Calculated properties

According to r2SCAN, triclinic PbCuAsO₄ (P1̄) ((001) in-plane biaxial strain of +1.5%) (remark: without LO-TO splitting) has a maximum zone-center phonon frequency (no LO-TO splitting) of 810 cm⁻¹.

At the LDA level, hexagonal Al₃Ag₂Sr (P6/mmm) (remark: without LO-TO splitting) shows a maximum zone-center phonon frequency (no LO-TO splitting) of 363 cm⁻¹.

According to PET-MAD-S 1.6 (machine-learned potential), monoclinic Zn₃MgTeSe₃ (Pm) (in the CdZn₃TeSe₃ lattice) (remark: without LO-TO splitting) has a maximum zone-center phonon frequency (no LO-TO splitting) of 297 cm⁻¹.

At the PBEsol level, rhombohedral Sn₇Si₉ (R3m) (remark: without LO-TO splitting) shows a maximum zone-center phonon frequency (no LO-TO splitting) of 451 cm⁻¹.

At the PBEsol level, rhombohedral Al₂Hf₃B₄ (R32) (+1.6% uniaxial deformation along [11̄00]) (remark: without LO-TO splitting) shows a maximum zone-center phonon frequency (no LO-TO splitting) of 743 cm⁻¹.

According to r2SCAN, tetragonal beryllium telluride (P4₂/mnm) (remark: without LO-TO splitting) has a maximum zone-center phonon frequency (no LO-TO splitting) of 504 cm⁻¹. Experimentally, BeTe (F-43m) has a highest zone-centre phonon of 461 cm⁻¹ (film, Raman scattering).

At the rigid-ion Morse (force field) level, orthorhombic ZrMg₂O₄ (Pbam) (remark: without LO-TO splitting) shows a maximum zone-center phonon frequency (no LO-TO splitting) of 831 cm⁻¹.

According to HSE06, cubic PtCo₂Nb (Fm3̄m) (remark: without LO-TO splitting) has a maximum zone-center phonon frequency (no LO-TO splitting) of 234 cm⁻¹.